First-principles data

- trigonal InAlP2(11-20) surface (#156), 14.0 Å thick: HSE06@PBE calculated direct band gap 2.389 eV [lab value: In0.5Al0.5P (zincblende random alloy, F-43m): smallest direct gap 2.6 eV (film, low-temperature optical absorption)]
- ZnSiN2 (P3m1): PBE calculated direct band gap 0.615 eV
- GeSiO4 (P21), (001) surface, 21.1 Å film: HSE06@PBE calculated direct band gap 4.828 eV
- BAs (P3m1), sheet, 2 layers: GLLB-SC calculated direct band gap 1.194 eV [lab value: bulk BAs (F-43m): smallest direct gap 4.12 eV (298 K, ellipsometry)]
- rhombohedral MgSnAs2(11-20) surface (#160), 6.5 Å thick: PBE (remark: doubtful: the gap is so narrow that the bands may be crossed or inverted) calculated direct band gap 0.132 eV
- trigonal Mg2H2O3 (#164), isolated sheet, 2-layer: LDA (remark: doubtful) calculated direct band gap 3.851 eV
- monoclinic Cs2PdI2F4(100) surface (#12), 4.4 Å thick: PBE calculated direct band gap 0.807 eV
- CuCl, (110) film, about 9 Å thick: PBE+D3(BJ) calculated direct band gap 1.187 eV